DFT results

Within r2SCAN meta-GGA, Ti5MnSb2 [I4/mcm] is found to have a maximum on-site magnetic moment of 2.62 μB, a saturation magnetization of 0.11 T, an absolute spin polarisation at the Fermi level of 23 % and a lowest energy among non-FM spin configurations, referenced to FM of 8 meV per magnetic atom.

MgS [F-43m] was studied in r2SCAN meta-GGA, where its max. principal κ_L (300 K, BTE, r2SCAN) equals 43.36 W/(m·K).

SrV2O5 [Pmmn] (gap: HSE06, wavelength: 319, thickness: 500) was studied in r2SCAN+U with independent particles and HSE06's gap, where its difference in optical absorption threshold between polarizations equals 0.46 eV, its optical absorption coefficient α at 319 nm equals 17.39 per μm, its maximum theoretical power conversion efficiency (PCE) of a solar absorber layer 500 nm thick equals 1.9 %, its IPA optical dielectric constant equals 3.91 and its V-number equals 24.2.

Within phonons alone in r2SCAN, at 300 K, Zr2TlC [P63/mmc] is found to have a mean free path of conduction electrons at 300 K with the r2SCAN meta-GGA of 14.9 nm.

TaNbC2 [R-3m] was studied in r2SCAN, for the best-conducting or the mean polarisation (remark: above a zero of ε1 at 2.50 eV that is too damped to count), where its lowest plasmon energy for the most conductive or the average polarisation equals 18.35 eV.

Within r2SCAN+rVV10, Li8Pr7Ge10 [Cmmm] is found to have an average volume per atom of 21 Å^3/atom. As measured, Li8Pr7Ge10 (Cmmm) has a volume of 20.47 Å³/atom (200 K, diffraction).

Ba2V2O7 [P-1] was studied in r2SCAN+U, where its average volume per atom equals 16 Å^3/atom.

Ba2ErNbO6 [Fm-3m] was studied in r2SCAN0 (remark: 4f levels left out), where its theoretical E_g^dir equals 5.67 eV.

Within G0W0 from r2SCAN, rosiaite-type CaSb2O6 (gap: G0W0, wavelength: 589, thickness: 500) is found to have a theoretical G0W0 band gap used for the scissor correction of the spectrum of 5.74 eV. Experiment gives CaSb2O6 (P-31m) a band gap of 5.0 eV (powder, optical).

Within r2SCAN meta-GGA, Na2Zn2O3 [P21/c] is found to have a calculated density of 4.20 g/cc, an energy relative to competing phases of 6 meV atom⁻¹ and an E_coh of 3.52 eV atom⁻¹.

Ti3CSe [Cmcm] was studied in r2SCAN meta-GGA, where its magnetization M equals 0.0 μ_B/atom.

Within HSE06 hybrid DFT, Li2SrGeO4 [I-42m] is found to have a theoretical E_gap of 6.0 eV.